Computed values

Ba7CaO8 (space group P-6m2) / rigid-ion Morse (force field) / volume per atom: 19.9 A^3/atom
Ti5W4 (space group P-3m1, #164) / PET-MAD-S 1.6 (machine-learned potential) / volume per atom: 16.2 A^3/atom
MoIr5 (space group Cmmm) / PBEsol / volume per atom: 14.2 A^3/atom
MoNiSi2 (space group Cm, #8) / MACE-MPA-0 (machine-learned potential) / volume per atom: 12.8 A^3/atom
CsK2Sb (space group Fm-3m), -2% biaxial strain in the (001) plane / PET-OMat-S+D3(BJ) (machine-learned potential) / volume per atom: 38.5 A^3/atom
In4N3Sb (space group Pmm2, #25) / r2SCAN+SOC / volume per atom: 19.1 A^3/atom
Cs2SrF4 (space group I4/mmm, #139) / r2SCAN+rVV10+SOC / volume per atom: 23.4 A^3/atom
HfZr4Ag (space group P4/mmm, #123) / r2SCAN / volume per atom: 22.1 A^3/atom
Mg2Cd2HgTe5 (space group Imm2, #44), (100) biaxial strain, ε = -1.6% / PBEsol / volume per atom: 33.3 A^3/atom
ZrAgAl (space group P-6m2, #187), -0.75% strain applied along the [0001] axis / HSE06 / volume per atom: 18.6 A^3/atom
Ga5N2As3 (space group R3m, #160) / PBEsol+D3 / volume per atom: 18.0 A^3/atom
NaRb2TlF6 (space group R-3) / SevenNet-0 (machine-learned potential) / volume per atom: 18.0 A^3/atom
CdGa2Te4 (space group P-42m, #111) / PET-MAD-S 1.6 (machine-learned potential) / volume per atom: 32.7 A^3/atom [experimental value: CdGa2Te4 (I-4): volume = 31.32 Å³/atom (diffraction)]
ordered PtGa0.25Al0.75 (space group P4/mmm, #123) / PBEsol / volume per atom: 14.4 A^3/atom
TiCoAl (space group I4mm), -1.5% uniaxial strain along [001] / MS1 / volume per atom: 13.4 A^3/atom
InBN2 (space group P-4m2, #115), (110) biaxial strain, ε = -0.75% / PET-MAD-S 1.6 (machine-learned potential) / volume per atom: 9.9 A^3/atom
PdCu3 (space group P6_3/mmc, #194) / MACE-MPA-0 (machine-learned potential) / volume per atom: 12.9 A^3/atom [experimental value: PdCu3 (P4/mmm): volume = 12.50 Å³/atom (diffraction)]
orthorhombic BaSi2 / r2SCAN / volume per atom: 29.5 A^3/atom [experimental value: volume = 29.03 Å³/atom (diffraction)]
MgHgSn2P4 (space group I-4), +0.8% uniaxial strain along [001] / HSE06 / volume per atom: 25.2 A^3/atom
CaInLaGa (space group F-43m, #216) / OFR2 / volume per atom: 26.9 A^3/atom
Pb3Hf2TiO9 (space group P3m1) / HSE06 / volume per atom: 13.7 A^3/atom
Ba4MgAl (space group P4/mmm, #123) / HSE06 / volume per atom: 48.0 A^3/atom
fergusonite LuTaO4 (space group C2/c, #15) / r2SCAN / volume per atom: 11.9 A^3/atom [experimental value: LuTaO4 (P2/c): volume = 11.92 Å³/atom (diffraction)]
In3Al2As2Bi3 (space group Imm2, #44) / r2SCAN / volume per atom: 31.8 A^3/atom